Simulation summary

- BiScS3 (#62), pH: 7: a Pourbaix diagram (r2SCAN+rVV10, with tabulated energies of ions and oxides) aqueous decomposition free energy ΔG_pbx at 1.23 V and pH 7 5.04 eV/atom, fraction of non-O, non-H atoms dissolved or released as gas at pH 7 and 1.23 V 50 %, volume ratio of oxygen-containing solid products to the parent phase at pH 7 and 1.23 V 0.8
- NbO(AsO4) (#85), neutral O vacancy defect: r2SCANh vacancy-induced Δμ_tot 0.00 Bohr magnetons
- SrCu9Si2 (#141), (210) slab: r2SCAN (remark: on (210), next to Cu and Sr) r²SCAN co-adsorption energy of adjacent H2 fragments -0.86 eV
- BaHf(BO3)2 (R-3): HSE06 magnetic moment per atom 0.00 μ_B/atom
- Sc3SiTe2 (#12): r2SCAN, for its lowest face surface formation energy per unit area 0.57 J/m², WF 3.67 eV
- BaRu2Ga2B (#123), (001) slab: r2SCAN r2SCAN molecular adsorption energy of H2O -0.72 eV
- Ho6TlGa2 (#71), (110) slab: r2SCAN surface energy σ 1.19 J/m²
- Ca16AgSi7O32 (#8): r2SCAN mass density 3.10 g/cc, formation energy ΔEcp relative to the most competing phases 45 meV per atom, cohesive energy 5.96 eV/atom